Computed values

| formula | space group | system | functional | remark | result | measured |
|---|---|---|---|---|---|---|
| ordered Ge0.5Si0.5O2 | C222_1, orthorhombic | Ag atom occupying a Si lattice site (Ag(Si)), 1 out of 4 | HSE06 hybrid DFT | doubtful | theoretical widest gap near the Fermi level 2.265 eV | - |
| Pb4CdSTe4 | Cm, monoclinic | neutral antisite Te on the Pb sublattice (Te(Pb)) (site 2 of 4), simulation box of 30 atoms | optB88-vdW | - | theoretical widest gap near the Fermi level 0.393 eV; theoretical gap between filled and empty levels 0.393 eV | - |
| strontium tungstate | I4_1/amd, tetragonal | - | DFT (PBE) | - | theoretical widest gap near the Fermi level 4.550 eV; theoretical gap between filled and empty levels 4.550 eV | - |
| calcite-type gallium borate | R-3c, rhombohedral | - | DFT-LDA | - | theoretical widest gap near the Fermi level 4.092 eV; theoretical gap between filled and empty levels 4.092 eV | - |
| ordered K0.5Na0.5HS | Pm, monoclinic | neutral missing H atom (v(H)) (site 2 of 2), simulation box of 36 atoms | HSE06 hybrid DFT | - | theoretical widest gap near the Fermi level 2.481 eV; theoretical gap between filled and empty levels 1.510 eV; net spin moment of the cell 1 μB; largest spin moment on one atom 0.686 μB | - |
| Ga3AlN4 | P3m1 | C substituting for N (site 3 of 4), 1 in 16 | DFT-LDA | - | theoretical widest gap near the Fermi level 1.903 eV; theoretical gap between filled and empty levels 0.000 eV | Al0.25Ga0.75N (alloy): optical gap 4.2 eV (film, nanostructure, 10 K, approximate absorption edge, waveguide layer in GaN quantum dot heterostructure, photoluminescence excitation) |
| HfZrO4 | Cmmm | Y substituting for Zr, 1 in 4 | DFT (PBEsol) | - | theoretical widest gap near the Fermi level 3.914 eV; theoretical gap between filled and empty levels 0.000 eV | - |
| Ba2TiPbO6 | Fm-3m, cubic | Ni atom occupying a Pb lattice site (Ni(Pb)), 1 out of 4 | RPBE | - | theoretical widest gap near the Fermi level 0.912 eV; theoretical gap between filled and empty levels 0.912 eV | - |
| CoTa2O6 | P42/mnm | - | r2SCAN meta-GGA | - | theoretical widest gap near the Fermi level 1.580 eV; theoretical gap between filled and empty levels 1.580 eV | band gap 3.22 eV (trirutile, powder, UV-Vis diffuse reflectance) |
| wurtzite gallium(III) phosphide | - | neutral missing Ga atom (v(Ga)), -1.5% biaxial strain in the (0001) plane, 36-atom supercell | r2SCAN+D3(BJ) | - | theoretical widest gap near the Fermi level 1.534 eV; theoretical gap between filled and empty levels 0.000 eV | GaP (wurtzite, P63mc): band gap 2.13 eV (nanostructure, 4 K) |
| zircon-type LuPO4 | I41/amd | - | HSE06@PBE | - | theoretical widest gap near the Fermi level 7.995 eV; theoretical gap between filled and empty levels 7.995 eV | optical gap 8.6 eV (host exciton creation energy) |
| MgCd2S2Se | Cm, monoclinic | neutral native Mg interstitial (Mg(i)), biaxial ε_∥ = -2.4%, (11-20) plane in the ordered lattice's basis, cell size 24 atoms | HSE06@PBE | - | theoretical widest gap near the Fermi level 1.298 eV; theoretical gap between filled and empty levels 1.298 eV | - |